{"compound": "Y₃Ga₂InN₆", "space_group": "No. 8", "method": "PBEsol", "density [g/cm3]": 6.685, "average nearest-neighbor distance [Å]": 2.201, "length of lattice vector a [Å]": 16.70, "lattice parameter b [Å]": 3.277, "c lattice constant [Å]": 5.787, "β angle of the conventional unit cell [deg]": 108.3}
{"compound": "Li2CS3", "space_group": "C2/c", "method": "PBEsol", "density [g/cm3]": 1.771, "average nearest-neighbor distance [Å]": 1.929, "length of lattice vector a [Å]": 10.34, "lattice parameter b [Å]": 6.120, "c lattice constant [Å]": 7.599, "β angle of the conventional unit cell [deg]": 107.8}
{"compound": "Co₃Ag₃Cu₃InPd₂", "space_group": "No. 156", "method": "PBEsol", "density [g/cm3]": 9.277, "average nearest-neighbor distance [Å]": 2.519, "length of lattice vector a [Å]": 4.812, "c lattice constant [Å]": 9.092, "mean interatomic distance between indium and its 9 nearest neighbouring atoms [Å]": 2.683, "mean interatomic distance between palladium and its 9 nearest neighbouring atoms [Å]": 2.702}
{"compound": "Ti₂TaWCo₈", "space_group": "No. 156", "method": "PBE", "density [g/cm3]": 10.45, "average nearest-neighbor distance [Å]": 2.466, "length of lattice vector a [Å]": 4.728, "c lattice constant [Å]": 7.654, "mean interatomic distance between tungsten and its 16 nearest neighbouring atoms [Å]": 2.784, "mean interatomic distance between tantalum and its 16 nearest neighbouring atoms [Å]": 2.798}
{"compound": "HfSiN₂O", "space_group": "No. 9", "method": "LDA", "density [g/cm3]": 5.626, "average nearest-neighbor distance [Å]": 1.717, "length of lattice vector a [Å]": 9.993, "lattice parameter b [Å]": 5.578, "c lattice constant [Å]": 5.309, "β angle of the conventional unit cell [deg]": 91.34}
{"compound": "Nb₂WMo₃S₆Se₆", "space_group": "No. 189", "method": "rev-vdW-DF2", "density [g/cm3]": 6.250, "average nearest-neighbor distance [Å]": 2.486, "length of lattice vector a [Å]": 5.698, "c lattice constant [Å]": 12.51, "mean interatomic distance between tungsten and its 6 nearest neighbouring atoms [Å]": 2.426, "mean interatomic distance between niobium and its 6 nearest neighbouring atoms [Å]": 2.472}
{"compound": "Mg₃SeO₆", "space_group": "No. 148", "method": "PBEsol", "density [g/cm3]": 4.014, "average nearest-neighbor distance [Å]": 1.878, "length of lattice vector a [Å]": 8.396, "c lattice constant [Å]": 10.08, "mean interatomic distance between selenium and its 6 nearest neighbouring atoms [Å]": 1.813}
{"compound": "KNaBi2Hf4O12", "space_group": "Pmm2", "method": "PBEsol", "density [g/cm3]": 8.309, "average nearest-neighbor distance [Å]": 2.103, "length of lattice vector a [Å]": 5.730, "lattice parameter b [Å]": 8.207, "c lattice constant [Å]": 5.890, "mean interatomic distance between potassium and its 20 nearest neighbouring atoms [Å]": 3.212}
{"compound": "ZrGeSi₄N₈", "space_group": "No. 6", "method": "PBE", "density [g/cm3]": 3.839, "average nearest-neighbor distance [Å]": 1.775, "length of lattice vector a [Å]": 7.847, "lattice parameter b [Å]": 3.037, "c lattice constant [Å]": 7.906, "β angle of the conventional unit cell [deg]": 117.0}
{"compound": "YSc3AlN5", "space_group": "Cm", "method": "PBEsol", "density [g/cm3]": 4.678, "average nearest-neighbor distance [Å]": 2.146, "length of lattice vector a [Å]": 9.960, "lattice parameter b [Å]": 4.533, "c lattice constant [Å]": 7.037, "β angle of the conventional unit cell [deg]": 134.2}
{"compound": "quartz-type GeO₂", "method": "PBEsol", "density [g/cm3]": 4.252, "average nearest-neighbor distance [Å]": 1.752, "length of lattice vector a [Å]": 4.987, "c lattice constant [Å]": 5.691, "mean interatomic distance between germanium and its 4 nearest neighbouring atoms [Å]": 1.755, "experimental value": "density = 4.25 g/cm³ (hexagonal, 298 K), a = 4.987, c = 5.652 Å (alpha-quartz type, 300 K, diffraction)"}
{"compound": "CaZn₂Cu₃", "space_group": "No. 65", "method": "PBEsol", "density [g/cm3]": 6.498, "average nearest-neighbor distance [Å]": 2.578, "length of lattice vector a [Å]": 5.184, "lattice parameter b [Å]": 8.751, "c lattice constant [Å]": 4.072, "mean interatomic distance between zinc and its 6 nearest neighbouring atoms [Å]": 2.536}
{"compound": "Ga2Al2Sb3As", "space_group": "Fmm2", "method": "PBE", "density [g/cm3]": 4.633, "average nearest-neighbor distance [Å]": 2.580, "length of lattice vector a [Å]": 8.632, "lattice parameter b [Å]": 8.638, "c lattice constant [Å]": 12.18, "mean interatomic distance between antimony and its 4 nearest neighbouring atoms [Å]": 2.685}
{"compound": "Na₂AlGaF₈", "space_group": "No. 38", "method": "r2SCAN", "density [g/cm3]": 3.300, "average nearest-neighbor distance [Å]": 1.911, "length of lattice vector a [Å]": 5.305, "lattice parameter b [Å]": 3.712, "c lattice constant [Å]": 15.06, "mean interatomic distance between aluminum and its 6 nearest neighbouring atoms [Å]": 1.815}
{"compound": "NiRuSi₄", "space_group": "No. 123", "method": "PBEsol", "density [g/cm3]": 5.405, "average nearest-neighbor distance [Å]": 2.357, "mean interatomic distance between nickel and its 8 nearest neighbouring atoms [Å]": 2.342, "mean interatomic distance between ruthenium and its 8 nearest neighbouring atoms [Å]": 2.433}
{"compound": "Ga₃As₂PO₁₂", "space_group": "No. 5", "method": "PBEsol", "density [g/cm3]": 3.958, "average nearest-neighbor distance [Å]": 1.681, "length of lattice vector a [Å]": 8.554, "lattice parameter b [Å]": 5.024, "c lattice constant [Å]": 11.36, "β angle of the conventional unit cell [deg]": 90.05}
{"compound": "Ti₂HfVO₈", "space_group": "No. 6", "method": "PBE", "density [g/cm3]": 3.556, "average nearest-neighbor distance [Å]": 1.846, "length of lattice vector a [Å]": 6.064, "lattice parameter b [Å]": 3.809, "c lattice constant [Å]": 9.166, "β angle of the conventional unit cell [deg]": 91.43}
{"compound": "Li₄AgCl₃Br₂", "space_group": "No. 71", "method": "PBEsol", "density [g/cm3]": 3.569, "average nearest-neighbor distance [Å]": 2.595, "length of lattice vector a [Å]": 3.747, "lattice parameter b [Å]": 5.321, "c lattice constant [Å]": 18.75, "mean interatomic distance between lithium and its 6 nearest neighbouring atoms [Å]": 2.645}
{"compound": "Hf3Rh3Si2Ge", "space_group": "P-6", "method": "r2SCAN", "density [g/cm3]": 11.38, "average nearest-neighbor distance [Å]": 2.562, "length of lattice vector a [Å]": 6.511, "c lattice constant [Å]": 3.867, "mean interatomic distance between germanium and its 9 nearest neighbouring atoms [Å]": 2.693, "mean interatomic distance between silicon and its 9 nearest neighbouring atoms [Å]": 2.613}
{"compound": "Bi₂As₂Se₃Te₃", "space_group": "No. 6", "method": "PBE+D3(BJ)", "density [g/cm3]": 7.102, "average nearest-neighbor distance [Å]": 2.807, "length of lattice vector a [Å]": 7.157, "lattice parameter b [Å]": 4.089, "c lattice constant [Å]": 9.798, "β angle of the conventional unit cell [deg]": 104.5}
{"compound": "ZnSiO₃", "space_group": "No. 12", "method": "PBE", "density [g/cm3]": 4.408, "average nearest-neighbor distance [Å]": 1.806, "length of lattice vector a [Å]": 11.04, "lattice parameter b [Å]": 2.805, "c lattice constant [Å]": 7.627, "β angle of the conventional unit cell [deg]": 115.5, "experimental value": "ZnSiO3 (ilmenite, R-3): density = 5.253 g/cm³ (X-ray density, powder X-ray diffraction)"}
{"compound": "ScVTa₂O₈", "space_group": "No. 44", "method": "PBEsol", "density [g/cm3]": 7.112, "average nearest-neighbor distance [Å]": 1.975, "length of lattice vector a [Å]": 6.642, "lattice parameter b [Å]": 6.698, "c lattice constant [Å]": 6.149, "mean interatomic distance between vanadium and its 6 nearest neighbouring atoms [Å]": 2.015}
{"compound": "InGaAsN", "space_group": "No. 26", "method": "PBEsol", "density [g/cm3]": 6.121, "average nearest-neighbor distance [Å]": 2.140, "length of lattice vector a [Å]": 3.807, "lattice parameter b [Å]": 6.526, "c lattice constant [Å]": 5.973, "mean interatomic distance between nitrogen and its 4 nearest neighbouring atoms [Å]": 2.094}
{"compound": "Si₂SnGe", "space_group": "No. 115", "method": "r2SCAN", "density [g/cm3]": 4.253, "average nearest-neighbor distance [Å]": 2.474, "mean interatomic distance between tin and its 4 nearest neighbouring atoms [Å]": 2.567, "mean interatomic distance between germanium and its 4 nearest neighbouring atoms [Å]": 2.443}